Simulation summary

Within HSE06@PBE, Ba2ZrSnO6 (Fm-3m) is found to have a calculated largest Eg near the Fermi energy of 6.011 eV and a calculated occupied-unoccupied gap of 6.011 eV. Experimentally, BaZr0.5Sn0.5O3 (alloy, Pm-3m) has a band gap of 4.2 eV (UV-vis diffuse reflectance at room temperature). A neutral Sc vacancy (site 1 of 2) in Sc2AlN3 (P21/m) (24-atom cell) was studied in r²SCAN (remark: doubtful: the moment doesn't fit the electron count, so bands are partly filled on this k-mesh), where its cell spin magnetic moment equals 1.66 μ_B and its maximum atom-resolved spin moment equals 0.258 μ_B. The point defect Ga_Al (site 3 of 4) in Cu3Al5 (Pmm2) (dopant: Ga, 20%) was studied in SCAN, where its density of electronic states g(E) within roughly 0.4 eV on either side of the Fermi level equals 0.308 states/eV per atom. Within GGA-PBEsol, the (10-10) surface of hcp Pt (P63/mmc) (9.6 Å film) is found to have a density of electronic states g(E) within roughly 0.4 eV on either side of the Fermi level of 1.280 states/eV per atom.